## Mn8Si in No. 1
r2SCAN results
volume: 13 Å³/atom

## Cr2Ga3Si in No. 99
r2SCAN results
volume: 16 Å³/atom

## Sc3Ge2 in No. 62
r2SCAN results
volume: 21 Å³/atom

## ZnSe in No. 129, no spin
r2SCAN+rVV10 results
volume: 22 Å³/atom
expt.: ZnSe (F-43m): volume 22.55 Å³/atom (diffraction)

## Y3HfPt4PbBi3 in P-42m
r2SCAN results
volume: 24 Å³/atom

## Sr3NiPt5 in No. 166
r2SCAN results
volume: 19 Å³/atom

## BiNbO4 in No. 145
r2SCAN results
volume: 20 Å³/atom
expt.: BiNbO4 (P-1): volume 13.55 Å³/atom (diffraction)

## Y3TcO7 in C2221
r2SCAN results
volume: 13 Å³/atom

## MnSb2Se5 in No. 1
r2SCAN+rVV10 results
volume: 26 Å³/atom

## alpha-Bi2Ti4O11
r2SCAN+U+rVV10 results
volume: 12 Å³/atom
expt.: volume 12.20 Å³/atom (diffraction)

## B6C2F12 in R-3
HSE06+D3 results
volume: 13 Å³/atom

## TaZn in No. 194
r2SCAN results
volume: 16 Å³/atom